Simulation summary

formula & space group & method & V/N [Å³ per atom] & measured \\
\hline
CdSe$_{4}$SnTl$_{2}$ & I$\bar{4}$2m & vdW-DF2 & 32.8 & - \\
monoclinic Al$_{2}$O$_{4}$Sr & - & PBE+D3 & 13.8 & volume 13.71 Å³/atom (diffraction) \\
HLi & Fm$\bar{3}$m & r²SCAN+D3 & 7.7 & volume 8.45 Å³/atom (diffraction) \\
PrLuSe3 & Cmcm & RPBE & 27.5 & volume 25.67 Å³/atom (193 K, diffraction) \\
O$_{7}$P$_{2}$Si & Pa$\bar{3}$ & DFT (PBEsol) & 11.4 & O7P2Si (P21/c): volume 10.88 Å³/atom (diffraction) \\
Ge$_{3}$Ti$_{5}$ & P6$_{3}$/mcm & r²SCAN+D3 & 15.7 & volume 16.06 Å³/atom (diffraction) \\
Br$_{2}$Hg$_{3}$Se$_{2}$ & C2/m & vdW-DF3-opt2 & 29.1 & volume 28.79 Å³/atom (diffraction) \\
NiAs-type PtSn & - & BLYP & 22.3 & volume 19.78 Å³/atom (diffraction) \\
orthorhombic O$_{3}$SrZr & Pnma & RPBE & 14.5 & volume 13.79 Å³/atom (diffraction) \\
Ge$_{2}$Hf$_{3}$ & P4/mbm & r²SCAN0 & 18.7 & - \\
IrS$_{2}$ & Pnma & DFT (PBEsol) & 16.5 & volume 16.54 Å³/atom (diffraction) \\
AgCs$_{2}$F$_{4}$ & Cmce & r²SCAN0 & 21.1 & AgCs2F4 (I4/mmm): volume 21.27 Å³/atom (diffraction) \\